r2SCAN run on SiTi3 [Pmmn] finished: cell volume per atom = 15.5 Å³ per atom
PBEsol run on Pt4Si [P4/nmm] finished: unit-cell edge length a = 3.932 Å, cell parameter along the c axis = 9.783 Å, ρ = 17.75 g/cm3, average nearest-neighbour interatomic distance = 2.491 Å
PBEsol run on AlAu2Ti [P4/mmm] finished: electronic DOS in a window of about ±0.2 eV centered on the Fermi energy = 0.625 states/eV per atom, Fermi-surface average of vF = 4.887 10⁵ m/s, spin polarization ratio near the Fermi energy = 0.58 %, largest single-site spin moment (m_max) = 0.753 Bohr magnetons
PET-OMat-S (machine-learned potential) run on CuGa3Zr2 [R-3m] finished: ΔEf = -0.50 eV atom⁻¹
PBEsol run on C4F2O2Tl [P-1] finished: ΔEf = -0.85 eV atom⁻¹
r2SCAN run on SSeZn2 [Cm], -1% uniaxial strain along [100] finished: hole effective mass (harmonic mean over directions) = 0.399 m_0, E(ε) − E(0) = 0.642 meV atom⁻¹, longitudinal stress in uniaxial tension (+) or compression (−) = -0.904 GPa
r2SCAN run on Ge2TiV [Pmm2], +3% biaxial strain in the (100) plane, other dimensions held finished: average nearest-neighbour interatomic distance = 2.706 Å, shortest bond length from V to its first coordination sphere = 2.695 Å, longest V–neighbour distance in the first coordination sphere = 3.000 Å
HSE06 run on AuO2Sb [R-3m] finished: ΔEf = 0.30 eV atom⁻¹
MS0 run on Si2Ta [Pnma] finished: ΔEf = -0.16 eV atom⁻¹; vs measured: Si2Ta (P6222): formation enthalpy -119.3 kJ/mol (298 K)
PBEsol run on C4CaO4 [I41/amd], -0.8% uniaxial strain along [100] finished: cell volume per atom = 13.4 Å³ per atom
OFR2 run on GeNiTa [P-62m] finished: ΔEf = -0.36 eV atom⁻¹
PBEsol run on AgHf [P4/nmm] finished: unit-cell edge length a = 3.391 Å, cell parameter along the c axis = 6.519 Å, ρ = 12.69 g/cm3, average nearest-neighbour interatomic distance = 2.851 Å
HSE06 run on Ga4N3P [R3m], at 8 GPa finished: computed Eg = 0.00 eV
PBEsol run on Co2Cu4Pt [Imm2], on the lattice of Co2PtNi4 finished: electronic DOS in a window of about ±0.2 eV centered on the Fermi energy = 0.887 states/eV per atom, spin polarization ratio near the Fermi energy = -58.66 %, largest single-site spin moment (m_max) = 1.547 Bohr magnetons
r²SCAN+D3(BJ) run on C28H16S2 [P21/c], at 4.5 GPa finished: unit-cell edge length a = 11.81 Å, b-axis length = 4.397 Å, cell parameter along the c axis = 15.45 Å, ρ = 1.813 g/cm3, average nearest-neighbour interatomic distance = 1.188 Å, shortest bond length from S to its first coordination sphere = 1.732 Å; vs measured: C28H16S2 (P21/c): a = 12.339, b = 4.748, c = 16.949 Å (single crystal, 113 K, single-crystal X-ray diffraction, on the paper's own axes)
AM05 run on AgAlS2 [Ama2] finished: cell volume per atom = 21.2 Å³ per atom; vs measured: AgAlS2 (P3m1): volume 18.14 Å³/atom (diffraction)
vdW-DF-C09 run on Al2GaLaZn [I4mm], on the lattice of LaZnAl2Si (remark: doubtful) finished: electronic DOS in a window of about ±0.2 eV centered on the Fermi energy = 0.336 states/eV per atom
PBEsol run on Au6ScZn [P4/mmm] finished: electronic DOS in a window of about ±0.2 eV centered on the Fermi energy = 0.442 states/eV per atom
PBEsol run on Cl2Li5PS4 [Amm2] finished: electron effective mass m* = 1.22 m_0
PBEsol run on InSiTe3, two-dimensional crystal, +1.5% biaxial strain in its plane finished: computed Eg = 0.86 eV
r2SCAN run on La4SbAs2Te [P2/m] finished: ΔEf = -1.81 eV atom⁻¹
MACE-MPA-0 (machine-learned potential) run on SSb3Y4 [Pmm2], +1% biaxial strain in the (100) plane finished: E(ε) − E(0) = 1.926 meV atom⁻¹, mean in-plane stress σ∥ (positive = tensile) = 1.054 GPa
SG4 run on MoP2 [Cmc21], +0.8% biaxial strain in the (001) plane finished: cell volume per atom = 14.4 Å³ per atom
PBEsol run on CdMgNSc [P2/m] finished: electronic DOS in a window of about ±0.4 eV centered on the Fermi energy = 0.724 states/eV per atom